First-principles data

La2GeSi2 (space group Cmcm); r2SCAN; hyperbolic bandwidth 0.00 eV; chroma √(a*² + b*²) 9; perceptual lightness L* 77; redness (a*) -3; b* color value (+ yellow, − blue) 8; smallest eigenvalue of the plasma frequency tensor 2.14 eV
cubic KClO4 (space group F-43m); DD-r2SCANH; smallest vertical gap relative to the band gap Eg, both from DD-r2SCANH 0.00 eV
KBrF4 (space group I4/mcm, #140), (100) face; r2SCAN+rVV10; specific surface energy 0.24 J m-2
Sc7Ga2Te2 (space group Imm2, #44); PBEsol; magnetic moment per atom 0.00 Bohr magnetons per atom
MnCo2Ga4 (space group R-3m); r2SCAN; V/N 13.3 A^3/atom
Pd3Ge4 (space group R-3m, #166); r2SCAN; bulk elastic modulus 121 GPa
L12 Fe3Ge, double counting: fixed, kelvin: 600, wavelength: 300; r2SCAN+DMFT at 600 K with a fixed double counting, paramagnetic, from the conductivity under 0.5 eV; plasma energy from the DMFT conductivity integrated up to 0.5 eV 4.31 eV
HgBeSe2 (space group I-42d, #122); r2SCAN; r2SCAN phonon thermal conductivity in the a direction at 300 K from Boltzmann transport theory 1.60 W/mK; r2SCAN lattice thermal conductivity κL in the b direction at 300 K from the phonon Boltzmann equation 1.60 W/mK; phonon thermal conductivity along the c axis at 300 K from r2SCAN Boltzmann transport calculations 1.42 W/mK; mean free path above which phonons carry half of the heat at 300 K (Boltzmann transport, r²SCAN) 71.1 nm; isotropic average of the lattice thermal conductivity tensor at 300 K without isotopic disorder (phonon Boltzmann equation, r2SCAN meta-GGA) 1.55 W/mK; 4ph scattering rate Γ_4ph normalised by the total rate for heat-carrying modes at 300 K (BTE with r2SCAN force constants) 25.0 %
Hf3ZrN4 (space group P63/mmc); r2SCAN; theoretical band-gap energy 0.00 eV
zinc-blende CdTe (space group F-43m, #216), (110) face; r2SCAN+rVV10; specific surface energy 0.37 J m-2
Ba2MnS3 (space group Pnma, #62); r2SCAN; V/N 27.4 A^3/atom [measured: volume 26.93 Å³/atom (diffraction)]
Ag2Cu2TiS4 (space group I-42m, #121); PBEsol, with the gap widened to HSE06's; high-frequency dielectric constant with the band gap corrected to the HSE06 value 6.9; static relative permittivity εr with the bandgap opened to match HSE06 8.2
titanite (CaTiSiO5) (space group C2/c, #15); r2SCAN+rVV10; V/N 11.4 A^3/atom [measured: volume 12.44 Å³/atom (diffraction)]
24R-SiC; r2SCAN+rVV10; V/N 10.3 A^3/atom [measured: volume 10.37 Å³/atom (24-layer polytype, diffraction)]
Sr3W2O9 (space group C2/c); HSE06, of the electrons alone, at long wavelengths; optical birefringence 0.109; refractive index n 2.006
zircon-type ScAsO4, wavelength: 193, thickness: 1000, diameter: 30, bias: 2, gap: G0W0, bands: semilocal; AMSET (on r2SCAN's bands); electron drift mobility in the photodiode 60.7 cm2/V·s; μp in the photodiode 6.4 cm2/V·s
LiHfON (space group I4_1md, #109); r2SCAN; bulk elastic modulus 160 GPa
PtGe2 (space group Fm-3m), spin-orbit: if heavy; the Boltzmann equation for a metal (on r2SCAN's electron-phonon coupling, with PBEsol's spin-orbit correction); resistivity due to phonon scattering at 300 K, calculated with the r2SCAN functional and any correction for spin-orbit interaction 23.17 μΩ-cm; phonon-limited resistivity at 300 K along the most conductive direction (r2SCAN, with any spin-orbit correction) 23.17 μΩ-cm; resistivity anisotropy ρ_max/ρ_min (r2SCAN, with any spin-orbit correction) 1.00; electronic mean free path ℓ at T = 300 K from r²SCAN, with any spin–orbit coupling correction included 6.4 nm; Drude transport lifetime τtr at T = 300 K 6.76 fs; r2SCAN resistivity of a square wire of width 8 nm at 300 K, including any spin-orbit correction 34.6 μΩ-cm
ScSCl (space group Pmmn); r2SCAN+rVV10; bulk elastic modulus 33 GPa
LiSrWF8 (space group I-4, #82); r2SCAN+U (remark: the magnetic order is undecided); maximum local magnetic moment 0.50 Bohr magnetons; spontaneous magnetization 0.08 T; E(lowest non-FM order) − E(FM) 0.0 meV per magnetic atom
tilasite (CaMg(AsO4)F); HSE06; theoretical minimum direct band gap 6.33 eV; bandgap calculated with spin–orbit coupling (SOC) 6.33 eV; ρ_calc 3.76 g/cm^3; decomposition energy (negative if stable) -25 meV atom⁻¹ [measured: density 3.77 g/cm³ (tilasite, single crystal)]
thortveitite (Sc2Si2O7) (space group C2/m, #12); r2SCAN; r2SCAN phonon thermal conductivity in the a direction at 300 K from Boltzmann transport theory 9.82 W/mK; r2SCAN lattice thermal conductivity κL in the b direction at 300 K from the phonon Boltzmann equation 8.97 W/mK; phonon thermal conductivity along the c axis at 300 K from r2SCAN Boltzmann transport calculations 9.84 W/mK; mean free path above which phonons carry half of the heat at 300 K (Boltzmann transport, r²SCAN) 36.7 nm; isotropic average of the lattice thermal conductivity tensor at 300 K without isotopic disorder (phonon Boltzmann equation, r2SCAN meta-GGA) 9.56 W/mK; 4ph scattering rate Γ_4ph normalised by the total rate for heat-carrying modes at 300 K (BTE with r2SCAN force constants) 16.4 % [measured: thermal conductivity 9.3 W/(m K) (polycrystal, 295 K, steady-state thermoreflectance)]
calcite-type AlBO3; HSE06, of the electrons alone, at long wavelengths; optical birefringence 0.073; refractive index n 1.734
Sc3TeSe3 (space group I4_132, #214); r2SCAN; ρ_calc 4.75 g/cm^3; decomposition energy (negative if stable) 66 meV atom⁻¹; cohesive energy 4.90 eV/atom; density of states at the Fermi level 0.45 per eV per atom